{"formula": "anatase TiO2", "sg": "#141", "case": "under biaxial strain of +2% in the (001) plane", "xc": "DFT-PBEsol", "volume [Å³/atom]": 11.5, "experiment": "unstrained TiO2 (I41/amd): volume = 11.36 Å³/atom (diffraction)"}
{"formula": "CsNiFeF6", "sg": "Imma", "xc": "DFT (r2SCAN)", "magnetic moment [μB/atom]": 0.00}